Simulation summary

crystal	symmetry	functional	remark	result	measured
Cs2Co2O5	R3m, #160	r2SCAN+U	-	V/N 21 Å^3/atom	-
FeTaO4	P2/c, #13	r2SCAN+rVV10	-	formation energy -2.6 eV atom⁻¹	-
double perovskite Sr2HoRuO6	-	r2SCAN	4f moments left out	net magnetization 0.0 μB/atom	-
Si9O16(OH)4	C2, #5	r2SCAN+rVV10	-	formation energy -2.7 eV atom⁻¹	-
V4Fe3Ir4Be5	P-43m, #215	r2SCAN	-	computed bandgap 0.0 eV	-
FeO2	P42/mnm	r2SCAN+U	-	shear elastic modulus 68 GPa; Young's modulus E 177 GPa	-
Cs2BaSnF6	R3	DD-r2SCANH with spin-orbit coupling	-	difference between the lowest direct and fundamental band gaps (E_dir − E_g) in DD-r2SCANH 0.17 eV	-
MnTiBr5	P-1, #2	PBEsol+DMFT at 600 K, paramagnetic	-	largest long-lived local moment along one axis in paramagnetic DMFT 4.8 Bohr magnetons; computed energy gap of the paramagnetic state from dynamical mean-field theory 0.5 eV	-
AgCr2O7	Cmcm, #63	r2SCAN+U	-	largest local moment 0.44 Bohr magnetons; magnetization 0.00 T; E(lowest non-FM order) − E(FM) -6 meV per magnetic atom	-
SrB2O4	C2/c, #15	r2SCAN	-	calculated density 3.35 g/cm³; formation energy with respect to competing phases 10 meV/atom; cohesive energy 6.56 eV atom⁻¹	-
2H-BaNiO3	-	r2SCAN+U	-	V/N 13 Å^3/atom	volume = 13.20 Å³/atom (diffraction)
RbAuBr2	I-42m	r2SCAN	-	electronic part of the relative permittivity at the r²SCAN level 3.67	-
BiCoAsO6	P312, #149	r2SCAN+U	-	largest local moment 0.88 Bohr magnetons; magnetization 0.00 T; E(lowest non-FM order) − E(FM) -1 meV per magnetic atom	-
BaNiO2	P21/m, #11	r2SCAN+U	-	formation energy -1.9 eV atom⁻¹	-
U2OsC2	I4/mmm, #139	PBE	-	largest local moment 0.50 Bohr magnetons; magnetization 0.00 T; Fermi-level spin polarization magnitude 0.0 %; E(lowest non-FM order) − E(FM) -2 meV per magnetic atom	-
LiCu3ZrS4	P-43m, #215	r2SCAN	-	calculated density 3.96 g/cm³; formation energy with respect to competing phases 56 meV/atom; cohesive energy 4.36 eV atom⁻¹	-